r2SCAN+rVV10 predicts that K2UAs2Se6 (P-1) has a hole mass m_h at 14° off the b-axis of 8.5 m₀ and a hole mass 15° off the a-axis of 15 m₀.
r2SCAN+rVV10 gives S3Zr (Cmcm) an effective mass of holes in the c direction of 0.89 m₀ and a hole effective mass along [100] of 2.8 m₀. In the lab, S3Zr (P21/m) shows a hole mass of 0.49 m_e (along a, nano-ARPES) and a hole mass of 0.87 m_e (along b, nano-ARPES).
r²SCAN predicts that BaTb2O4 (Pnma) has an effective mass of holes in the c direction of 2.6 m₀, a hole effective mass along the b axis of 2.8 m₀ and a hole effective mass along [100] of 5.4 m₀.
r2SCAN+U predicts that CrTa2O5N (P21) has a hole effective mass along the b axis of 1.6 m₀, a m_h* at 9° from [101] of 19 m₀ and a m_h* at 27° from [10−1] of 24 m₀.
r2SCAN+U+rVV10 predicts that C4H8MnN2O6 (C2/c) has a hole effective mass along the b axis of 7.4 m₀ and a m_h at 12° to the (001) plane normal of 48 m₀.
r2SCAN+rVV10 predicts that C6H16Cl2N2Pd (Cc) has a valence-band hole effective mass at an angle of 2° to c of 6.9 m₀ and a hole mass 2° off the bc-plane normal of 12 m₀.
r2SCAN+rVV10 gives Br2Lu2Pb (R-3m) a valence-band hole effective mass within the ab plane of 0.47 m₀ and an effective mass of holes in the c direction of 12 m₀.
r2SCAN+U predicts that HMnNiO3 (Cmc21) has an effective mass of holes in the c direction of 1.1 m₀, a hole effective mass along [100] of 4.8 m₀ and a hole effective mass along the b axis of 26 m₀.
r2SCAN+rVV10 predicts that B2F8Na (C2/m) has a hole effective mass along the b axis of 2.8 m₀ and a hole mass 2° off the a-axis of 27 m₀.
r2SCAN+rVV10 predicts that CdCl2Cu2O8Te3 (P2/c) has an effective mass of holes in the c direction of 3.4 m₀, a hole effective mass along the b axis of 4.9 m₀ and a hole effective mass along a* of 48 m₀.
r2SCAN+rVV10 gives Na2PbPuCl8 (P2/m) a [101] hole mass of 0.37 m₀ and a hole effective mass along the b axis of 6.8 m₀.
r2SCAN+rVV10 gives NpPuO6 (P-1) a [11−1] hole mass of 3.9 m₀ and a hole mass 8° off the a-axis of 24 m₀.
r2SCAN+U predicts that F12Rb5Ti2 (P1) has a hole effective mass along [100] of 21 m₀.
r2SCAN+rVV10 predicts that CmBrCl2 (Pm) has a hole effective mass along the b axis of 3.0 m₀, a m_h at 9° to the (001) plane normal of 5.1 m₀ and a hole mass 9° off the a-axis of 7.7 m₀.
r2SCAN+rVV10 predicts that Ca6TeSe5 (C2/m) has a m_h* at 9° from [101] of 0.65 m₀, a hole effective mass along the b axis of 0.77 m₀ and a m_h* at 9° from [10−1] of 0.78 m₀.
r2SCAN+rVV10 gives Cl5Rb2STa (I4mm) a valence-band hole effective mass within the ab plane of 3.1 m₀ and an effective mass of holes in the c direction of 1.1 m₀.
r2SCAN+rVV10 predicts that PaSe4Y (C2/m) has a m_h at 5° to the (001) plane normal of 0.41 m₀, a hole effective mass along the b axis of 0.64 m₀ and a hole mass 5° off the a-axis of 2.0 m₀.
r2SCAN+U+rVV10 predicts that CrI6Y (C2) has a m_h* at 5° from [101] of 0.76 m₀, a hole effective mass along the b axis of 2.6 m₀ and a m_h* at 4° from [10−1] of 3.3 m₀.
r2SCAN+U predicts that Cd2MnNbO6 (C2/m) has a hole effective mass along a* of 0.48 m₀, an effective mass of holes in the c direction of 4.2 m₀ and a hole effective mass along the b axis of 4.7 m₀.
r2SCAN+rVV10 gives Ba4P2Pd (I-42d) a valence-band hole effective mass within the ab plane of 0.76 m₀ and an effective mass of holes in the c direction of 0.16 m₀.
r²SCAN gives Ca5TaN5 (Pbcm) an effective mass of holes in the c direction of 2.5 m₀, a hole effective mass along the b axis of 5.9 m₀ and a hole effective mass along [100] of 14 m₀.
r2SCAN+rVV10 predicts that Cs2F4I2Ru (C2/m) has a m_h* at 23° from [101] of 1.5 m₀, a hole effective mass along the b axis of 1.7 m₀ and a m_h* at 5° from [10−1] of 8.0 m₀.
r²SCAN gives CsCdP3O9 (Pnma) a hole effective mass along the b axis of 1.2 m₀ and a hole effective mass along [100] of 3.7 m₀.
r2SCAN+rVV10 predicts that Na3YbCl6 (R3) has a valence-band hole effective mass within the ab plane of 5.5 m₀ and an effective mass of holes in the c direction of 38 m₀.